Computed values

SnAs2Se4 (I-4m2) | PET-OMat-S (machine-learned potential) | cell volume per atom 25.0 Å³ per atom
ordered HgS0.5Se0.5 (#156), +1% uniaxial strain along [0001] | Stillinger-Weber (force field) | cell volume per atom 26.7 Å³ per atom
GeSi3O8 (P3), -1% biaxial strain in the (10-10) plane | PBE | cell volume per atom 16.4 Å³ per atom
Mo3ReS4Se4 (#156), -2.25% biaxial strain in the (0001) plane | PBE+D3(BJ) | cell volume per atom 17.8 Å³ per atom
CoFePt2Ni4 (#47), +0.8% biaxial strain in the (001) plane | EAM (force field) | cell volume per atom 11.6 Å³ per atom
PdAuSn8 (#21), -1.5% uniaxial strain along [010] | MACE-MPA-0 (machine-learned potential) | cell volume per atom 25.3 Å³ per atom
Cd5S3Te2 (R3m) | PBE | cell volume per atom 29.9 Å³ per atom
γ-TiCu (P4/nmm) | LDA | cell volume per atom 13.4 Å³ per atom [lab value: volume 14.22 Å³/atom (diffraction)]